1. GdYIr3Ga intermetallic (R3m): DFT (PBEsol) net magnetic moment μ 1.17 Bohr magnetons per atom
2. Sc3FeRh2 (P4/mmm): r2SCAN meta-GGA net magnetic moment μ 0.25 Bohr magnetons per atom
3. Mn2Hg2STe3 (R3m): HSE06 hybrid DFT net magnetic moment μ 1.25 Bohr magnetons per atom
4. Mn2CoAl intermetallic (F-43m), under uniaxial strain of +1% in the [001] direction, other dimensions fixed: WC net magnetic moment μ 1.88 Bohr magnetons per atom; vs expt.: Mn2CoAl (F-43m): net moment = 0.482 μB/atom (on a polycrystal)
5. Fe8Co2InSn (I4/mmm): DFT (PBEsol) net magnetic moment μ 1.73 Bohr magnetons per atom
6. Cd2MnI6 (cadmium manganese iodide) (P-31m): r2SCAN+rVV10 net magnetic moment μ 0.56 Bohr magnetons per atom
7. Zr2VFe3 intermetallic (R-3m): optB88-vdW+SOC (remark: doubtful) net magnetic moment μ 0.48 Bohr magnetons per atom
8. WCu5 intermetallic (R32), at the lattice parameters of WPt5: DFT-LDA net magnetic moment μ 0.13 Bohr magnetons per atom
9. Co2NiIn2 intermetallic (R3m): PBEsol+SOC net magnetic moment μ 0.57 Bohr magnetons per atom
10. CrAu4 intermetallic (C2/m), (001) in-plane biaxial strain of +4.5%, no out-of-plane cell relaxation: PBEsol+SOC net magnetic moment μ 0.00 Bohr magnetons per atom
11. MnPt intermetallic (P4/mmm): HSE12 net magnetic moment μ 0.00 Bohr magnetons per atom
12. Mg4VO5 (magnesium vanadium oxide) (I4/m): LDA+SOC (remark: not the ground state) net magnetic moment μ 0.30 Bohr magnetons per atom
13. theta-MnN (I4/mmm), +1.5% uniaxial strain along [110]: r2SCAN+rVV10 net magnetic moment μ 0.00 Bohr magnetons per atom
14. PtNi3O6 (platinum nickel oxide) (R3), +1% isotropic strain within the (0001) plane: LDA+U net magnetic moment μ 0.00 Bohr magnetons per atom
15. Sc2MnCo2Sn intermetallic (P-3m1): PBEsol+SOC net magnetic moment μ 0.70 Bohr magnetons per atom
16. wolframite NiO4W, +1.5% isotropic strain within the (100) plane: vdW-DF2 (remark: not the ground state) net magnetic moment μ 0.33 Bohr magnetons per atom
17. CaMgFe4O6 (calcium magnesium iron oxide) (C2/m): HSE06 hybrid DFT net magnetic moment μ 1.33 Bohr magnetons per atom
18. Co2Si (cobalt silicide) (Fm-3m), +2% isotropic strain within the (001) plane: r2SCAN meta-GGA net magnetic moment μ 0.38 Bohr magnetons per atom
19. NiCu intermetallic (R-3m): AM05 net magnetic moment μ 0.19 Bohr magnetons per atom
20. Ra2LaOsO6 (radium lanthanum osmium oxide) (Fm-3m): DFT (PBEsol) (remark: not the ground state) net magnetic moment μ 0.28 Bohr magnetons per atom
21. VAg2 intermetallic (Cmcm): BLYP (remark: not the ground state) net magnetic moment μ 0.63 Bohr magnetons per atom
22. Sr2CuPdCl8 (Fmmm): DFT (PBEsol) (remark: not the ground state; doubtful: two programs disagree under PBEsol) net magnetic moment μ 0.08 Bohr magnetons per atom
23. thortveitite-type Co2O7P2: HISS net magnetic moment μ 0.55 Bohr magnetons per atom
24. NiV intermetallic (Pm-3m): DFT (PBEsol) net magnetic moment μ 0.56 Bohr magnetons per atom